1. ordered CdTe<sub>0.5</sub>Se<sub>0.5</sub> [#160]: r²SCAN+rVV10 B<sub>0</sub> 47 GPa
2. NbSe<sub>3</sub> (niobium triselenide) [#11]: r²SCAN+rVV10 Re(ε) at 633 nm 11, imaginary part of the relative permittivity at 633 nm 11
3. Rb3RuF6 [#2]: r2SCAN net magnetic moment μ 0.10 Bohr magnetons per atom
4. NaCaAlF<sub>6</sub> [#150]: r2SCAN shear modulus μ 26.1 GPa, Young's modulus (Y) 69.2 GPa, transverse contraction ratio 0.32, density 2.92 g/cm^3, inverse volume compressibility 65.4 GPa, universal anisotropy index (5G_V/G<sub>R</sub> + K<sub>V</sub>/K<sub>R</sub> − 6) 0.43
5. LuRh [#221]: r2SCAN atomic volume 18.5 Å³ per atom; vs lab value: volume 18.50 Å³/atom (diffraction)
6. SrNpVO<sub>6</sub> [#149]: r2SCAN ab-plane effective electron mass 2.2 m0, electron effective mass along c 18 m0
7. Rb<sub>4</sub>CuZn<sub>3</sub>F<sub>12</sub> [#139]: r2SCAN effective mass of holes in the a–b plane 4.3 m0, m*<sub>h</sub>,∥c 13 m0
8. Ba<sub>4</sub>MgIn<sub>3</sub> [#123]: r2SCAN minimum Ba–In interatomic distance 3.69 Å, minimum Ba–Mg interatomic distance 3.74 Å
9. BiRe<sub>2</sub>O<sub>6</sub> [#15]: r2SCAN reflectivity at 450 nm 22 %, reflectivity at 550 nm 20 %, reflectivity at 633 nm 27 %, reflectivity at 650 nm 30 %
10. Cd<sub>3</sub>MnBr<sub>8</sub> [#166]: r²SCAN+U+rVV10 VB1–VB2 splitting in the spin channel of the VBM 0.15 eV
11. Na<sub>3</sub>Sr<sub>2</sub>EuBiSb<sub>2</sub> [#38]: r²SCAN+rVV10 effective mass of holes in the a direction 3.6 m0
12. Nb(PF<sub>6</sub>)F<sub>4</sub> [#2]: r²SCAN+rVV10 C<sub>45</sub> 0.1 GPa, C<sub>46</sub> -0.3 GPa, C<sub>56</sub> -2.2 GPa
13. ErBiCl<sub>6</sub> [#5]: r²SCAN+rVV10 hole effective mass at 15° from the normal to the bc plane 2.1 m0, hole effective mass at 15 degrees from the crystallographic c direction 4.1 m0, hole effective mass along the b axis 5.4 m0
14. Ba<sub>2</sub>Pd<sub>6</sub>GaBi [#12]: r2SCAN ε<sub>2</sub>^inter(3 eV) 8.7, ε<sub>2</sub>^inter(5 eV) 4.5
15. RhSbTe [#14]: r2SCAN reflectivity at 450 nm 53 %, reflectivity at 550 nm 51 %, reflectivity at 633 nm 52 %, reflectivity at 650 nm 52 %
16. V<sub>2</sub>Si<sub>4</sub>O<sub>11</sub> [#2]: r²SCAN+U bulk-to-shear modulus ratio 1.74, v<sub>l</sub> 7.05 km s⁻¹, transverse acoustic velocity 4.02 km s⁻¹, mean sound velocity v<sub>m</sub> 4.47 km s⁻¹, Debye temperature 589 K, κ<sub>ph</sub>,min 1.6 W m-1 K-1